r2SCAN+U run on KVO(PO4) [Pna21, no. 33] finished: hole effective mass along c = 7.3 mₑ, effective mass of holes in the a direction = 14 mₑ, effective mass of holes in the b direction = 17 mₑ
r2SCAN+U run on Mg3Mn2Si4O14 [C2/c] finished: electron band mass = 10.00 mₑ
r2SCAN+rVV10 run on KBi2 [Fd-3m] finished: 450 nm reflectance = 80 %, 550 nm reflectance = 88 %, 633 nm reflectance = 91 %, 650 nm reflectance = 92 %
DFT (r2SCAN) run on NdMn6Ge6 [P6/mmm, no. 191] finished: mean net atomic charge of Nd from Bader analysis = 1.41 e, mean net atomic charge of Mn from Bader analysis = 0.28 e, mean net atomic charge of Ge from Bader analysis = -0.51 e
DFT (r2SCAN) run on Y2RhSi3 [P6/mmm, no. 191] finished: CIE L* = 75, CIELAB a* (+ red, − green) = 0.00, CIELAB b* = 7, C* = 7
r2SCAN+rVV10 shifted to the HSE06 gap run on RbK2NaBr4 [Cmcm, no. 63] finished: refractive index n along [100] at λ = 589 nm = 1.63, refractive index for 589 nm light polarised parallel to the b-axis = 1.63, real part of the refractive index for E ∥ c at 589 nm = 1.62
r2SCAN+rVV10 run on C8H10O4 [P-1, no. 2] finished: shortest C–H bond length = 1.08 angstrom, shortest C–O bond length = 1.22 angstrom
DFT (r2SCAN) run on Y6Cu5Au [Cmmm, no. 65] finished: bare Drude plasma energy = 4.62 eV, lowest of the three principal unscreened plasma energies = 4.37 eV, lowest plasmon excitation energy = 12.04 eV, localized surface plasmon resonance quality factor −ε1/ε2 at 633 nm = 0.64, solar absorptivity of the opaque material = 38 %, visible transmittance T_vis at a film thickness of 10 nm = 52 %
r2SCAN+rVV10 run on C7H11N3O3 [P-1, no. 2] finished: shortest H–O bond length = 0.98 angstrom, shortest H–N bond length = 1.03 angstrom, shortest C–H bond length = 1.09 angstrom, shortest O–N bond length = 1.23 angstrom, shortest C–N bond length = 1.32 angstrom, nearest-neighbour C–C distance = 1.41 angstrom
DFT (r2SCAN) run on Ba6Zn2In [Immm, no. 71] finished: barium 5d density of states at the Fermi energy per eV per barium atom = 0.63, zinc 3d density of states at the Fermi energy per eV per zinc atom = 0.004, indium 5s density of states at the Fermi energy per eV per indium atom = 0.028, indium 5p density of states at the Fermi energy per eV per indium atom = 0.88
DFT (r2SCAN) run on LaPt2 [Cmcm, no. 63] finished: V/N = 21.2 Å^3/atom [expt.: LaPt2 (Fd-3m): volume = 19.58 Å³/atom (diffraction)]
DFT (r2SCAN) run on Co2RhIr [I-4m2, no. 119] finished: number of 3d electrons per cobalt atom in filled states = 7.7, EF-referenced center of mass of the occupied Co 3d partial DOS = -2.71 eV, number of 4d electrons per rhodium atom in filled states = 8.3, EF-referenced center of mass of the occupied Rh 4d partial DOS = -3.24 eV, number of 5d electrons per iridium atom in filled states = 8.0, EF-referenced center of mass of the occupied Ir 5d partial DOS = -3.63 eV